L21 InMnNi2 was studied in RPBE, where its net magnetic moment μ equals 1.09 μB/atom. Experiment gives it a saturation moment per atom of 1.028 μB (5 K, SQUID magnetometry).
double perovskite EuBa2SbO6 was studied in r²SCAN+D4, where its net magnetic moment μ equals 0.60 μB/atom.
Within rev-vdW-DF2, Sc5Sn3 [P63/mcm] is found to have a net magnetic moment μ of 0.00 μB/atom.
Within DFT (PBEsol), Heusler FeCo2Ge [Fm-3m] is found to have a net magnetic moment μ of 1.36 μB/atom. Experimentally, it has a net moment of 1.44 μB/atom.
nickel sulfate [Cmcm] was studied in RPBE (remark: in its own antiferromagnetic order), where its net magnetic moment μ equals 0.00 μB/atom.
Within vdW-DF3-opt2, α-cobalt [P6_3/mmc] is found to have a net magnetic moment μ of 1.57 μB/atom. Experimentally, it has a saturation moment per atom of 1.715 μB (hexagonal, near 0 K).
Within r2SCAN meta-GGA, Au2Ti [I4/mmm] (remark: in its own antiferromagnetic order) is found to have a net magnetic moment μ of 0.00 μB/atom.
Within vdW-DF-cx, lutetium manganite [P6_3cm] is found to have a net magnetic moment μ of 0.27 μB/atom.
GdPd [Cmcm] was studied in r²SCAN+rVV10, where its net magnetic moment μ equals 3.71 μB/atom.
CrSc3O6 [R-3] was studied in B3LYP (remark: in its own antiferromagnetic order), where its net magnetic moment μ equals 0.00 μB/atom.
C14 Mn2Ta was studied in DFT (PBEsol) (remark: in its own antiferromagnetic order), where its net magnetic moment μ equals 0.00 μB/atom.
Within LAK, Os2CsO6 [Fd-3m] (remark: in its own antiferromagnetic order) is found to have a net magnetic moment μ of 0.00 μB/atom.
Within rVV10, strontium [Fm-3m] is found to have a net magnetic moment μ of 0.00 μB/atom.
Within revTPSS, CeVO4 [I41/amd] is found to have a net magnetic moment μ of 0.17 μB/atom.
Within PBE+D3, Mo2S3 [P21/m] is found to have a net magnetic moment μ of 0.00 μB/atom.
thiospinel V2CuS4 was studied in r2SCAN meta-GGA, where its net magnetic moment μ equals 0.43 μB/atom.